Calculated properties

1. alpha-MnMoO4 [C2/m, monoclinic]: r2SCAN+D3 (remark: D3 may have made this false) formation energy -2.15 eV/atom [measured: formation enthalpy = -284.8 kcal/mol (298 K, solution calorimetry)]
2. monoclinic BaSnS2 [P2_1/c, monoclinic]: PBE theoretical band gap 1.61 eV [measured: band gap = 2.4 eV (monoclinic)]
3. Ag: PBE bulk modulus 91 GPa [measured: bulk modulus = 101.2 GPa (single crystal, from literature single-crystal elastic constants)]
4. Ba2ZnWO6 [Fm-3m], on the r2SCAN+rVV10 structure: r2SCAN electronic permittivity 4.58